DFT results

PrAlGe [I41md] by PBEsol+SOC -> net spin moment 0.7 Bohr magnetons per atom [expt.: net moment = 0.767 μB/atom (along c, at a low temperature, from the magnetisation, on a single crystal)]
Rh4Ni [C2/m] by optB88-vdW -> net spin moment 0.1 Bohr magnetons per atom